First-principles data

In$_{4}$Ni$_{4}$BiSb$_{3}$ (P$\bar{4}$3m); PET-OMat-S (machine-learned potential); volume: 21.0 Å³/atom
AlB$_{2}$N$_{3}$ (I$\bar{4}$m2), +1.5% biaxial strain in the (110) plane; PBEsol+D3(BJ); volume: 7.3 Å³/atom
Ti$_{2}$AuB$_{2}$ (Cmmm); HISS+SOC; volume: 11.5 Å³/atom
antiperovskite Mg$_{3}$NAs, at 2.5 GPa; MS-B86bl; volume: 14.8 Å³/atom
stannite-type Cu$_{2}$ZnSiTe$_{4}$, -1.2% biaxial strain in the (100) plane; PET-OMat-S+D3(BJ) (machine-learned potential); volume: 25.8 Å³/atom
CaMg$_{5}$As$_{4}$ (P$\bar{3}$m1), -4.5% biaxial strain in the (10-10) plane; DFT-PBEsol; volume: 20.7 Å³/atom
Mn$_{2}$PtGe (P4/mmm); r2SCAN+rVV10; volume: 14.7 Å³/atom
HfTaNb$_{2}$C$_{2}$ (P3m1); r2SCAN+rVV10; volume: 14.5 Å³/atom
Zr2S3Te (P3m1), -0.5% biaxial strain in the (0001) plane; rVV10; volume: 24.9 Å³/atom
NbPt$_{2}$S$_{2}$Se$_{4}$ (P3m1); DFT (LDA) (remark: doubtful: it relaxed to a cell whose proportions differ from the given one's by over 8%); volume: 19.3 Å³/atom
wurtzite cadmium sulfide, +2% uniaxial strain along [0001]; DFT-PBEsol; volume: 24.9 Å³/atom; vs expt.: unstrained CdS (P63mc): volume 25.12 Å³/atom (diffraction)
TiIrRhPt (Pmmm), -3% uniaxial strain along [100]; hybrid DFT (HSE06); volume: 14.0 Å³/atom
Pb$_{2}$Sn$_{2}$HgSe$_{5}$ (Cm); rev-vdW-DF2; volume: 29.2 Å³/atom
Li$_{2}$H$_{4}$O$_{2}$BrI (Pmm2), -0.5% uniaxial strain along [001]; DFT (r2SCAN); volume: 14.2 Å³/atom
Ca$_{3}$La$_{3}$As$_{2}$PS$_{3}$ (Cm); PET-MAD-S 1.6 (machine-learned potential); volume: 26.5 Å³/atom
CaRu$_{3}$B$_{2}$ (P6/mmm); DFT (LDA); volume: 12.6 Å³/atom